DFT results

- CdBeTe2 (Pna21), start: r²SCAN: G₀W₀@r²SCAN minimum direct gap from r²SCAN-based G₀W₀ 3.12 eV, energy difference between the lowest direct and fundamental quasiparticle gaps (G₀W₀, r²SCAN starting point) 0.00 eV
- B8 magnesium telluride, start: r²SCAN: G₀W₀@r²SCAN minimum direct gap from r²SCAN-based G₀W₀ 3.39 eV, energy difference between the lowest direct and fundamental quasiparticle gaps (G₀W₀, r²SCAN starting point) 1.31 eV [experiment: MgTe (F-43m): band gap = 3.6 eV]
- lead monoxide (PbO) (Cmcm), start: r²SCAN: G₀W₀@r²SCAN minimum direct gap from r²SCAN-based G₀W₀ 3.25 eV, energy difference between the lowest direct and fundamental quasiparticle gaps (G₀W₀, r²SCAN starting point) 0.02 eV [experiment: PbO (P4/nmm): smallest direct gap = 2.84 eV (300 K, optical absorption)]
- PdSiB2O6 (I-42d), start: r²SCAN: G₀W₀@r²SCAN minimum direct gap from r²SCAN-based G₀W₀ 4.69 eV, energy difference between the lowest direct and fundamental quasiparticle gaps (G₀W₀, r²SCAN starting point) 0.05 eV
- corundum-type Mg4Ta2O9, start: r²SCAN: G₀W₀@r²SCAN minimum direct gap from r²SCAN-based G₀W₀ 6.94 eV, energy difference between the lowest direct and fundamental quasiparticle gaps (G₀W₀, r²SCAN starting point) 0.00 eV
- Sc2VO4(PO4) (I-4m2): G₀W₀@r²SCAN minimum direct gap from r²SCAN-based G₀W₀ 5.38 eV, energy difference between the lowest direct and fundamental quasiparticle gaps (G₀W₀, r²SCAN starting point) 0.00 eV [experiment: ScV0.5P0.5O4 (alloy, I41/amd): band gap = 3.46 eV (295 K, diffuse reflectance)]
- Mg3Sc6Hf2Te16 (P-3m1), start: r²SCAN: G₀W₀@r²SCAN minimum direct gap from r²SCAN-based G₀W₀ 1.59 eV, energy difference between the lowest direct and fundamental quasiparticle gaps (G₀W₀, r²SCAN starting point) 0.05 eV
- BaSm2PdO5 (P4/mbm): G₀W₀@r²SCAN (remark: 4f levels left out) minimum direct gap from r²SCAN-based G₀W₀ 4.27 eV, energy difference between the lowest direct and fundamental quasiparticle gaps (G₀W₀, r²SCAN starting point) 0.09 eV